DFT results

HSE06 run on Mg2Zn2S3Te [R3m], +0.75% biaxial strain in the (0001) plane finished: computed min. direct gap = 1.283 eV, E_strain = 0.895 meV/atom, average in-plane normal stress (+ tensile, − compressive) = 0.801 GPa
HSE06+D3(BJ) run on Se2S [C2] finished: computed min. direct gap = 2.319 eV
GW (G₀W₀@HSE06) run on SiBr2Cl [C2/m] finished: computed min. direct gap = 7.318 eV
HSE06 run on CsPbBr3 [R-3c], +1.5% biaxial strain in the (0001) plane finished: computed min. direct gap = 2.623 eV, E_strain = 1.674 meV/atom, average in-plane normal stress (+ tensile, − compressive) = 0.433 GPa
B3LYP run on In2Al2Sb3As [P-4m2] finished: computed min. direct gap = 1.338 eV
HISS run on Ag3AsS2Te2 [C2], with the lattice vectors of Ag3SbS2Te2 finished: computed min. direct gap = 1.268 eV
HSE06 run on ilmenite-type LiNbO3 [R-3], under biaxial strain of -0.5% in the (0001) plane finished: computed min. direct gap = 5.513 eV [expt.: unstrained LiNbO3 (R3c): smallest direct gap = 4.12 eV (optical absorption)]
r²SCAN run on BaSO3 [P21/m] (remark: doubtful) finished: computed min. direct gap = 4.862 eV
evGW0@r2SCAN run on Ba2AuAs [Fm-3m] finished: computed min. direct gap = 1.279 eV
r2SCAN50 run on ordered Hg0.2Cd0.8Se0.2Te0.8 [R3m] finished: computed min. direct gap = 3.014 eV
B3LYP+SOC run on BaAl2O4 [P6322], under uniaxial strain of -1.5% in the [1-100] direction finished: computed min. direct gap = 6.066 eV, E_strain = 1.283 meV/atom, stress along the uniaxial loading direction (positive for tension) = -1.802 GPa [expt.: BaAl2O4 (P63): optical gap = 6.5 eV (roughly, at 10 K, by ultraviolet excitation spectroscopy, on a powder)]
PBEsol run on ordered MgHf0.5Zr0.5N2 [P2/m], under biaxial strain of +1.2% in the (010) plane finished: computed min. direct gap = 1.054 eV
r²SCAN run on Sn2Ge2SSe3 [R3m], +0.75% uniaxial strain along [11-20] finished: computed min. direct gap = 0.387 eV
HSE06 run on SiC [Imm2] finished: computed min. direct gap = 2.523 eV [expt.: SiC (cubic, F-43m): smallest direct gap = 6.0 eV (300 K)]
r2SCANh run on Ba4Zr3PbO12 [Im-3m] finished: computed min. direct gap = 3.828 eV
HSE06 run on ordered Ba0.5Ca0.5As [P-6m2], under uniaxial strain of +2% in the [1-100] direction finished: computed min. direct gap = 1.128 eV, E_strain = 2.396 meV/atom, stress along the uniaxial loading direction (positive for tension) = 1.230 GPa